First-principles data

CuGeAsTe [R3m, #160] was studied in HSE06+D3, where its computed bandgap equals 0.00 eV. Ga₂GeTe [I4̄2d, #122] was studied in r2SCAN+rVV10, where its ρ equals 5.39 g/cm3, its energy relative to competing phases equals -15 meV/atom and its crystal binding energy relative to isolated atoms equals 3.38 eV per atom. A (0001) slab of Ba₃NiO₄ [R3̄c, #167] was studied in DFT-r2SCAN, where its ionization potential equals 2.89 eV. Y₅CuTe₄ [I4/m, #87] was studied in DFT-HSE06 (remark: without scattering by electrons; metallic, and in good metals electrons carry most of the heat; the lattice part leaves out scattering by electrons, so may be too high), where its phonon thermal conductivity along a at 300 K from the BTE with HSE06 force constants equals 5.76 W/m-K, its HSE06 phonon thermal conductivity in the b direction at 300 K from Boltzmann transport theory equals 5.76 W/m-K, its phonon thermal conductivity along c at 300 K from Boltzmann transport calculations with the HSE06 hybrid functional equals 9.92 W/m-K, its mean phonon thermal conductivity κph at 300 K for isotopically pure material (Boltzmann transport, HSE06) equals 7.25 W/m-K and its lattice thermal conductivity (LTC) along the highest-LTC direction, HSE06-BTE, 300 K equals 9.92 W/m-K. Within Boltzmann equation in r2SCAN, with Ba's mass set to 6, BaTi₄O₉ (BT4) [Pmmn, #59] (temperature: 300, mass of: Ba, mass: 6.0) is found to have a coherence fraction κC/(κP + κC) at 300 K from r2SCAN BTE calculations with one element's mass modified of 25.86 %, a Γ_4ph/Γ_total of heat-carrying phonons at 300 K (r2SCAN, BTE, mass of one element changed) of 9.0 %, a κ-weighted median phonon MFP at 300 K with mass substitution on one element (Boltzmann transport, r2SCAN meta-GGA) of 7.9 nm, a BTE-calculated LTC along the a axis at 300 K using r2SCAN with one element assigned a different mass of 4.63 W/m-K, a phonon thermal conductivity along the b axis at T = 300 K from r²SCAN Boltzmann transport calculations with the mass of one atomic species modified of 2.81 W/m-K and a lattice thermal conductivity along the c axis at 300 K (BTE, r2SCAN, one element's mass modified) of 2.76 W/m-K. Within DFT-r2SCAN, Sc3TlC [Pm-3m] is found to have a computed bandgap of 0.00 eV. CdCr₄Se₈ [F4̄3m, #216] was studied in time-dependent r2SCAN, where its main peak position of the TDDFT energy-loss function equals 19.6 eV. Within DFT-r2SCAN, Na4SiO4 [P-1] is found to have an average volume per atom of 12.6 Å^3/atom. Experimentally, it has a volume of 12.71 Å³/atom (diffraction). CuPO₄ [C2/c, #15] was studied in r2SCAN+rVV10, where its magnetic moment per atom equals 0.00 Bohr magnetons per atom. Within DFT-r2SCAN, CaIr₂GaSi [P4/nmm, #129] is found to have a magnetic moment per atom of 0.00 Bohr magnetons per atom. InNbO₃ [R3̄, #148] was studied in DFT-HSE06, where its high-frequency dielectric constant ε∞ equals 4.57, its lowest zone-center optical phonon frequency equals 50 cm⁻¹ and its highest zone-centre phonon wavenumber with the longitudinal-optical (LO) correction equals 799 cm⁻¹. Within DFT-r2SCAN, a (101̄2) slab of TiCrAs₂ [P3̄m1, #164] is found to have an E_surf of 1.36 J/m^2. Within DFT-r2SCAN, Cr₅Se₈ [C2/m, #12] is found to have a magnetic moment per atom of 1.08 Bohr magnetons per atom. Within DFT-r2SCAN, Sr3Al2O6 [I4/mmm] is found to have a high-frequency dielectric constant ε∞ (r2SCAN) of 3.41. Within Boltzmann equation in r2SCAN+rVV10, Y2CuSe [Cmcm] (remark: without scattering by electrons; metallic, and in good metals electrons carry most of the heat; the lattice part leaves out scattering by electrons, so may be too high) is found to have a lattice thermal conductivity anisotropy ratio κ_max/κ_min at 300 K (BTE, r2SCAN) of 3.78, a lattice thermal conductivity along the least conductive direction at 300 K (BTE, r2SCAN) of 2.25 W/m-K and an average lattice thermal conductivity at 300 K (r2SCAN+rVV10) of 6.42 W/m-K. rock-salt strontium monoxide [Fm3̄m, #225] was studied in Meep, on r2SCAN with the gap of HSE06, where its polarization extinction ratio (PER) of the wire grid at 193 nm equals 12.5 dB and its wire-grid polarizer transmittance at 193 nm equals 49 %. Within Boltzmann equation in r2SCAN, Y₆NiSi₂S₁₄ [P3, #143] (remark: without scattering by spins) is found to have a κL,max/κL,min (r2SCAN, 300 K) of 1.11, a smallest principal value of the lattice thermal conductivity tensor at 300 K calculated with the r²SCAN functional of 1.70 W/m-K and an average κL at 300 K (BTE, r2SCAN) of 1.77 W/m-K. Within a calculation of effective masses (r2SCAN on HSE06's structure, without spin-orbit coupling), CdZn3Te4 [P-43m] is found to have an energy separation between the highest and second-highest valence bands at the VBM k-point of 0.00 eV. CsGdMo₂O₈ [Pccm, #49] was studied in r2SCAN+U (remark: the magnetic order is undecided), where its highest magnetic moment on any atom equals 6.88 μ_B, its Js equals 0.00 T and its FM stabilisation energy against the most favourable competing order equals 0.0 meV per magnetic atom. Within DFT-HSE06, BaSrLuBiO₆ [P2₁, #4] is found to have a magnetic moment per atom of 0.00 Bohr magnetons per atom. Within DFT-r2SCAN, ZrTa₄N [I4/mmm, #139] is found to have a compression modulus of 213 GPa. Within DFT-HSE06, BiSb₃Te₃ [R3̄m, #166] is found to have a computed bandgap of 0.00 eV. Within r2SCAN+U+rVV10, Rb₃Mn₂Cl₇ [I4/mmm, #139] is found to have a highest magnetic moment on any atom of 4.44 μ_B, a Js of 0.00 T and a FM stabilisation energy against the most favourable competing order of -36 meV per magnetic atom. In experiments on it, the ordered moment is 4.2 μB (Sr3Ti2O7 type, for Mn, along c, grown from the melt, neutron diffraction). Within DFT-HSE06, Cd₃BeTe₄ [I4̄2m, #121] is found to have a computed smallest direct band-gap energy Eg,dir of 2.07 eV.